{"formula": "intermetallic MgY2Ag", "sg": "Fm-3m, #225", "xc": "PBEsol+SOC", "average volume per atom [A^3/atom]": 25}
{"formula": "intermetallic TaPd6Zn", "sg": "P4/mmm, #123", "xc": "SCAN", "remark": "doubtful: it includes the strain energy of another functional's geometry", "formation energy from the elements [eV/atom]": -0.5}
{"formula": "AlSi2HS", "sg": "P3m1", "xc": "rev-vdW-DF2", "formation energy from the elements [eV/atom]": -0.4}
{"formula": "ZrSn2S5Se", "sg": "P3m1, #156", "case": "+1.6% equibiaxial strain in (0001)", "xc": "HSE06+D3(BJ)", "lowest Γ-point phonon frequency excluding acoustic modes (imaginary reported as negative) [cm⁻¹]": 27.09}
{"formula": "Au2CuVTe4 (gold copper vanadium telluride)", "sg": "P-42m, #111", "xc": "HISS", "remark": "doubtful: the k-points may have missed a band edge, or a crossing of bands", "calculated Eg [eV]": 1.0}
{"formula": "strontium triarsenide", "sg": "C2/m, #12", "xc": "PBEsol", "lowest Γ-point phonon frequency excluding acoustic modes (imaginary reported as negative) [cm⁻¹]": 44.31}
{"formula": "intermetallic BaCu", "sg": "R-3m, #166", "xc": "r²SCAN", "remark": "doubtful", "average electron speed at the Fermi level [10⁵ m/s]": 3.590, "free-carrier plasma energy averaged over all directions [eV]": 2.613, "ωp (basal plane) [eV]": 2.600}
{"formula": "CdIn2HfO6", "sg": "R3", "case": "on the lattice of CdIn2GeO6", "xc": "PBEsol", "calculated direct band gap [eV]": 2.469}
{"formula": "SrAgGe3 (strontium silver germanide)", "sg": "I4mm, #107", "xc": "PBEsol", "average DOS within approximately ±0.2 eV of the Fermi level [states/eV per atom]": 0.263, "free-carrier plasma energy averaged over all directions [eV]": 5.128, "ωp (basal plane) [eV]": 6.105, "intraband plasma frequency ωp (E ∥ c) [eV]": 2.090, "(ρλ)_avg over directions [10⁻¹⁶ Ω m²]": 18.81, "ρλ perpendicular to the c-axis [10⁻¹⁶ Ω m²]": 13.71}
{"formula": "Y2SbSe", "sg": "R-3m, #166", "xc": "WC", "calculated Eg [eV]": 0.0}
{"formula": "BaCu2O2 (barium copper oxide)", "sg": "I41/amd, #141", "xc": "HSE06", "calculated Eg [eV]": 2.6}
{"formula": "intermetallic La2RuZn3", "sg": "R-3m, #166", "xc": "r²SCAN", "ρ0λ along c [10⁻¹⁶ Ω m²]": 14.06}
{"formula": "zinc blende ZnS", "case": "applied [110]–[001] shear of +3%", "xc": "r²SCAN", "nearest-neighbor distance averaged over all atoms [Å]": 2.324, "min. Zn–1NN distance [Å]": 2.324, "maximum distance from Zn to its first-shell neighbors [Å]": 2.343}
{"formula": "Sc2SiGeO7", "sg": "Cm, #8", "case": "-2.25% biaxial strain parallel to (001), zero out-of-plane strain", "xc": "r²SCAN", "nearest-neighbor distance averaged over all atoms [Å]": 1.730, "min. Ge–1NN distance [Å]": 1.728, "maximum distance from Ge to its first-shell neighbors [Å]": 1.739}
{"formula": "ordered Mg0.75Zn0.25O", "sg": "C2/m, #12", "xc": "HSE06", "calculated direct band gap [eV]": 5.625}
{"formula": "barium triselenide", "sg": "P-421m, #113", "case": "+1.2% strain applied along the [100] axis", "xc": "sX-LDA", "calculated direct band gap [eV]": 1.563, "expt.": "unstrained BaSe3 (P-421m): smallest direct gap 1.7 eV (powder, optical absorption edge)"}
{"formula": "CuO2F6", "sg": "P-1", "case": "at 1 GPa", "xc": "rVV10", "average DOS within approximately ±0.2 eV of the Fermi level [states/eV per atom]": 0.384, "spin polarization around the Fermi energy [%]": 63.33, "maximum local spin moment [μB]": 0.215}
{"formula": "LaRhGe (lanthanum rhodium germanide)", "sg": "I41md, #109", "xc": "HSE06", "calculated Eg [eV]": 0.0}
{"formula": "intermetallic Pd7Sn", "sg": "Fm-3m, #225", "xc": "SOGGA", "average DOS within approximately ±0.2 eV of the Fermi level [states/eV per atom]": 1.206}
{"formula": "TaTiSi (tantalum titanium silicide)", "sg": "I4/mmm, #139", "xc": "rev-vdW-DF2", "average volume per atom [A^3/atom]": 16}
{"formula": "PtNiTe4 (platinum nickel telluride)", "sg": "P2/m, #10", "xc": "rVV10", "average volume per atom [A^3/atom]": 25}
{"formula": "AuPd2Sn2Sb (gold palladium tin antimonide)", "sg": "R-3m, #166", "xc": "PBEsol", "free-carrier plasma energy averaged over all directions [eV]": 5.400, "ωp (basal plane) [eV]": 4.908, "intraband plasma frequency ωp (E ∥ c) [eV]": 6.269, "(ρλ)_avg over directions [10⁻¹⁶ Ω m²]": 13.84, "ρλ perpendicular to the c-axis [10⁻¹⁶ Ω m²]": 16.67, "ρ0λ along c [10⁻¹⁶ Ω m²]": 10.34}
{"formula": "ordered Rb0.6Li0.4I", "sg": "Immm, #71", "xc": "SevenNet-l3i5+D3(BJ) (machine-learned potential)", "remark": "without LO-TO splitting", "highest optical phonon frequency at Γ [cm⁻¹]": 329}
{"formula": "Hg2GeSiBi4", "sg": "I-4", "xc": "r2SCAN+rVV10+SOC", "average volume per atom [A^3/atom]": 34}
{"formula": "intermetallic BaPtSn2", "sg": "R-3m, #166", "xc": "r²SCAN", "formation energy from the elements [eV/atom]": -0.8}
{"formula": "ordered Sc0.2Ga0.8N", "sg": "I-4m2, #119", "xc": "LDA", "electron effective mass [m₀]": 0.23}
{"formula": "Au2GaSb (gold gallium antimonide)", "sg": "R-3m, #166", "xc": "MS-B86bl", "average DOS within approximately ±0.2 eV of the Fermi level [states/eV per atom]": 0.429, "average electron speed at the Fermi level [10⁵ m/s]": 11.42}
{"formula": "Ca2ThTeS3", "sg": "Amm2", "xc": "HSE06", "calculated Eg [eV]": 2.3}
{"formula": "LiGaSi2O6", "sg": "C222, #21", "xc": "PBEsol", "lowest Γ-point phonon frequency excluding acoustic modes (imaginary reported as negative) [cm⁻¹]": -33.29, "average high-frequency dielectric constant": 2.518, "orientationally averaged refractive index in the long-wavelength limit": 1.587}
{"formula": "intermetallic ZrRhAu2", "sg": "P4/mmm, #123", "xc": "HISS", "calculated Eg [eV]": 0.0}
{"formula": "Sn2Se (tin selenide)", "sg": "P63/mmc, #194", "xc": "WC", "average volume per atom [A^3/atom]": 26}
{"formula": "Sb2AlNAs2", "sg": "P3m1", "xc": "PBEsol", "average DOS within approximately ±0.2 eV of the Fermi level [states/eV per atom]": 0.316}